Calculated properties

formula & symmetry & case & theory & remark & result & experimental value \\
\hline
chalcopyrite GaAgTe₂ & - & -3% equibiaxial strain in (110) & DFT (r2SCAN) & - & lowest zone-center optical phonon frequency (negative if imaginary) 24.34 1/cm & - \\
AlGa₃N₄ & No. 166 & constrained to the Sc₃AlN₄ lattice & HSE03 & - & calculated electronic band gap 1.37 eV & Al0.25Ga0.75N (alloy): optical gap = 4.2 eV (film, nanostructure, 10 K, approximate absorption edge, waveguide layer in GaN quantum dot heterostructure, photoluminescence excitation) \\
Zr3Pd4BiAs3 & I222 & - & GW (G₀W₀@r2SCAN) & - & calculated electronic band gap 0.91 eV & - \\
AlCu₂La & No. 166 & - & DFT (r2SCAN) & - & D(E) averaged from about 0.2 eV below to about 0.2 eV above E_F 0.693 states/eV per atom; average Fermi velocity 4.007 10⁵ m/s & - \\
SnCdN₂ & No. 122 & - & PET-OMat-S (machine-learned potential) & - & lowest zone-center optical phonon frequency (negative if imaginary) 98.99 1/cm & - \\
InCuPt₂ & No. 225 & - & DFT-PBEsol & without LO-TO splitting & ω_max(Γ) 184 1/cm & - \\
MnTe & Cmc21 & - & DFT (LDA) & - & maximum local spin moment 4.473 μB & MnTe (P63/mmc): ordered moment = 4.62 μB (for Mn, at 2 K, by neutron diffraction, on a single crystal) \\
MgZnTe2 & P-4m2 & -2.25% biaxial strain in the (001) plane, other dimensions held & TASK & - & calculated E_g^dir 3.340 eV & - \\
GaAl₂EuSi & No. 107 & - & DFT (r2SCAN) & - & volume per atom 19.4 A^3/atom & - \\
Cu3Zn & Pmm2 & - & revTPSS & - & D(E) averaged from about 0.2 eV below to about 0.2 eV above E_F 0.260 states/eV per atom; average Fermi velocity 9.937 10⁵ m/s & - \\
Si₇C & No. 38 & shear strain of +3.38% between the [100] and [001] directions & MACE-MPA-0 (machine-learned potential) & - & lowest zone-center optical phonon frequency (negative if imaginary) 104.2 1/cm & - \\
Au₃AgPd₄ & No. 166 & - & EAM (force field) & - & volume per atom 15.8 A^3/atom & - \\
Tl₃MgBa & No. 119 & - & hybrid DFT (HSE06) & - & volume per atom 31.6 A^3/atom & - \\
Zn2YSnN & P4/mmm & on the lattice of Mg2YSnN & vdW-DF3-opt1 & - & calculated electronic band gap 0.00 eV & - \\
SnZnLiNaSe₄ & No. 7 & constrained to the NaLiZnGeSe₄ lattice & DD-r2SCANH & - & calculated E_g^dir 3.128 eV & - \\
GaInB₂P₄ & No. 38 & - & HISS & - & bulk modulus B_0 119 GPa & - \\
VCsI₃ & No. 194 & - & DFT-PBEsol & not the ground state & magnetization M 0.60 μB per atom & - \\
ClF & No. 14 & under 3 GPa pressure & rVV10 & without LO-TO splitting & ω_max(Γ) 609 1/cm & - \\
CuIr & No. 129 & constrained to the AgCu lattice & optB86b-vdW & - & D(E) averaged from about 0.2 eV below to about 0.2 eV above E_F 0.804 states/eV per atom; average Fermi velocity 3.026 10⁵ m/s & - \\
InAu2Al & P4/mmm & - & AM05 & - & D(E) averaged from about 0.2 eV below to about 0.2 eV above E_F 0.383 states/eV per atom; average Fermi velocity 10.44 10⁵ m/s & - \\
Pt₃NiTa₆ & No. 38 & +1.5% biaxial strain parallel to (100), zero out-of-plane strain & DFT-PBEsol & without LO-TO splitting & ω_max(Γ) 175 1/cm & - \\
Ti₂N₂O & No. 36 & - & DFT-PBEsol & - & bulk modulus B_0 103 GPa & - \\
TiSTe & No. 164 & -4.5% biaxial strain parallel to (0001), zero out-of-plane strain & rVV10 & - & D(E) averaged from about 0.2 eV below to about 0.2 eV above E_F 0.553 states/eV per atom; strain energy E_s 41.01 meV/atom; average in-plane stress (σ_xx + σ_yy)/2 (tensile > 0) -6.720 GPa & - \\
LaY₂Mg₃ & No. 123 & constrained to the Mg₃Y₂Sc lattice & rMS-RPBEl & - & D(E) averaged from about 0.2 eV below to about 0.2 eV above E_F 1.118 states/eV per atom & - \\
Sn3Ge5 & Cm & - & DFT-PBEsol & - & formation energy per atom 0.06 eV atom⁻¹ & - \\
ZnBaOTe & No. 156 & - & hybrid DFT (HSE06) & - & formation energy per atom -1.77 eV atom⁻¹ & - \\
Mn3Pd2PtNi6 & C2/m & - & DFT (r2SCAN) & - & magnetization M 1.37 μB per atom & - \\
RhVNb₂ & No. 123 & +1.5% equibiaxial strain in (001) & DFT (r2SCAN) & - & volume per atom 16.0 A^3/atom & - \\
MgZnCdSe2Te & P1 & - & DFT-PBEsol & doubtful & mean high-frequency relative permittivity 6.937; static refractive index n(0) averaged over directions 2.634 & - \\
CuGeP₂ & No. 122 & - & r2SCAN+SOC & - & volume per atom 18.6 A^3/atom & - \\
Mg₄SrBa₃ & No. 229 & - & hybrid DFT (HSE06) & - & bulk modulus B_0 17 GPa & - \\
CuInPbTe3Se & P1 & - & DFT (LDA) & - & formation energy per atom -0.16 eV atom⁻¹ & - \\